First-principles data

r²SCAN run on hexagonal YH3O3 [P63/m] finished: average volume per atom = 8.6 Å³ per atom; vs measured: volume = 8.59 Å³/atom (diffraction)
PET-OMat-S (machine-learned potential) run on cadmium zinc telluride (CdZn2Te3) [Cmc21] finished: arithmetic mean of the Voigt and Reuss shear moduli = 18.42 GPa, aggregate Young's modulus Y (VRH) = 47.83 GPa, Poisson's ratio (Voigt–Reuss–Hill average) = 0.298, speed of sound (longitudinal, polycrystalline) = 3.422 km/s, transverse elastic wave velocity in the polycrystal = 1.834 km/s, Debye temperature derived from elastic moduli = 192.8 K
mBEEF run on MoPtNi2 intermetallic [I4/mmm], (100) surface plane, d_slab = 5.6 Å finished: density of states within about 0.2 eV of the Fermi energy = 1.012 states/eV per atom
HSE06 run on ordered W0.75Mo0.25S0.75Se1.25 [Pm], Nb substitutional on Mo (NbMo), site fraction 1/4 finished: calculated largest energy gap near the Fermi level = 1.325 eV, calculated occupied-unoccupied gap = 0.000 eV
vdW-DF run on AgH4WNS4 [I-4], Se substitutional on N (SeN), site fraction 1/4 finished: calculated largest energy gap near the Fermi level = 1.445 eV, calculated occupied-unoccupied gap = 0.051 eV
r²SCAN run on Au7CdAg2 [C2/m] finished: mass per unit volume = 16.01 g cm⁻³, mean nearest-neighbour distance = 2.897 Å, average distance d_avg from Ag to the 12 nearest atoms = 2.918 Å, average distance d_avg from Cd to the 12 nearest atoms = 2.934 Å
r²SCAN run on wolframite indium tantalate [P2/c] finished: average volume per atom = 12.2 Å³ per atom; vs measured: volume = 11.98 Å³/atom (diffraction)
r²SCAN+SOC run on Y2ZnSb4 [P-4m2] finished: density of states within about 0.4 eV of the Fermi energy = 0.269 states/eV per atom
HSE06 run on Ru2Al3 intermetallic [I4/mmm], As substitutional on Ru (AsRu), site fraction 1/10 finished: density of states within about 0.4 eV of the Fermi energy = 0.254 states/eV per atom
SevenNet-0 (machine-learned potential) run on calcium ruthenium hydride (Ca2RuH6) [Fm-3m] finished: arithmetic mean of the Voigt and Reuss shear moduli = 19.40 GPa, aggregate Young's modulus Y (VRH) = 51.43 GPa, elastic constant C11 = 79.51 GPa, elastic constant C12 = 34.02 GPa, elastic constant C44 = 17.44 GPa, Poisson's ratio (Voigt–Reuss–Hill average) = 0.326
LDA+U run on LaLuCu2O6 [R32] finished: calculated VBM–CBM gap = 0.00 eV
r²SCAN+SOC run on hafnium tantalum silicide (HfTa3Si2) [Fmm2], neutral vacancy on the Ta sublattice (VTa) (next to 3 Hf, 4 Si and 8 Ta), 36-atom cell, chemical potentials of the pure elements (remark: doubtful: it includes the strain energy of another functional's geometry) finished: formation enthalpy = 2.79 eV
rVV10 run on copper(I) dicyanamide [Cmcm], Ge substitutional on C (GeC), site fraction 1/12 finished: substitution energy = 1.88 eV
LDA run on stannite Cu2HgGeS4, In substitutional on Cu (InCu), site fraction 1/10 finished: calculated occupied-unoccupied gap = 0.000 eV
LDA run on cubic spinel zinc gallate, Rh substitutional on Zn (RhZn), doped with 12.5% rhodium finished: net spin magnetization integrated over the cell = 3 μB, maximum local spin moment = 2.117 μB
PBEsol run on Co2AgAl3 intermetallic [P4/mmm], (110) surface plane, d_slab = 6.0 Å finished: calculated VBM–CBM gap = 0.00 eV
HSE06 run on SrSnS2 [P21/m], (100) surface, 12.6 Å film finished: mean nearest-neighbour distance = 2.718 Å, z_max − z_min of the slab's atomic positions = 12.80 Å, minimum interatomic distance = 2.498 Å
r²SCAN run on CoNi2Sn4 intermetallic [C2/m], (110) surface plane, d_slab = 3.8 Å finished: WF = 4.53 eV
r²SCAN run on barium silver silicide (BaAgSi), (11-20)-oriented film, ≈11-Å-thick layer with the outermost Ag substituted by Au, indices in the ordered crystal's lattice basis finished: WF = 3.20 eV
AM05 run on yttrium ruthenium zinc carbide (YRu2Zn2C) [P4/mmm], P substitutional on C (PC), site fraction 1/4 finished: density of states within about 0.4 eV of the Fermi energy = 0.398 states/eV per atom
rev-vdW-DF2 run on SnPtS2Se2 [C2/m], sheet, 1 layer finished: ΔH_f = -0.36 eV per atom
r²SCAN run on Ru2NiCu intermetallic [P2/m] finished: density of states within about 0.4 eV of the Fermi energy = 1.215 states/eV per atom
PBEsol run on FePtCu2 intermetallic [I-4m2], Ag substitutional on Pt (AgPt), site fraction 1/8 finished: substitution energy = 1.29 eV
M06-HF run on benitoite-type BaSi4O9 finished: calculated largest energy gap near the Fermi level = 12.50 eV, calculated occupied-unoccupied gap = 12.50 eV
r²SCAN run on ordered MoS1.4Se0.2Te0.4, atomically thin sheet (remark: doubtful) finished: E_vac − E_CBM = 4.20 eV
r²SCAN run on chromium platinum boride (Cr2Pt6B), (111)-oriented film, ≈14-Å-thick layer with the outermost Cr substituted by W, indices in the ordered crystal's lattice basis finished: magnetic moment = 0.62 μ_B/atom
r²SCAN run on nickel aluminum oxide (NiAlO4) [Pmmm] finished: average volume per atom = 8.9 Å³ per atom
LDA run on Sc2S3 [P-3m1], sheet, 3 layers finished: E_vac − E_CBM = 5.37 eV
TM run on Cd3ZnS3Se [Amm2], neutral Cd interstitial, 32-atom cell, from the pure elements (remark: doubtful: it includes the strain energy of another functional's geometry) finished: formation enthalpy = 1.88 eV
LDA run on ordered PbS0.6Te0.4 (010) surface [R-3m], d_slab = 6.5 Å (remark: doubtful: it includes the strain energy of another functional's geometry) finished: specific surface energy = 0.61 J/m^2
PBEsol run on beta-bismuth tetratitanate, vanadium substitutional on Ti (site 2 of 2), site fraction 1/8 finished: substitution energy = 2.25 eV
LDA+U run on InCrS3 [Cmc21] finished: magnetic moment = 0.60 μ_B/atom